Formula  Symmetry  System  Method  Calculated VBM–CBM gap [eV]  expt.
cuprite cuprous oxide  -  +2.4% equibiaxial strain in (001), other strain components zero  GW (G0W0 from PBE)  1.25  unstrained Cu2O (Pn-3m): band gap 2.17 eV
B2 CuPd  Pm-3m  -1% biaxial strain in the (001) plane  revPBE  0.00  unstrained CuPd (Pm-3m): band gap 0 eV (metallic, no gap)
KSrHfBiO6  F-43m  -  HSE06@PBE  3.29  -
ZrO2  P42/mnm  on the lattice of SnO2  PBE  3.79  ZrO2 (phase not stated): band gap 5.8 eV (gate oxide)
MoReS2Te2  Imm2  +1.5% biaxial strain in the (001) plane  PBE  0.00  -
cubic CsPbCl3  Pm-3m  -  GW (G0W0 from LDA)  3.21  -
InGa2AlO6  R3  -4.5% equibiaxial strain in (0001), other strain components zero  HSE06@PBE  5.20  -
In2PSb  R3m  +3% [1-100]/[11-20] shear strain  vdW-DF  0.00  -
W2MoO9  Cmmm  -0.75% uniaxial strain along [010]  PBEsol  0.24  -
PdAuSn8  C222  +1.6% uniaxial strain along [010]  PBEsol  0.00  -
Cu2In3Sn  Amm2  P = 1.5 GPa  PBEsol  0.00  -
PdNiAgIn2  P3m1  (0001)-plane biaxial strain: +1.5%  LDA  0.00  -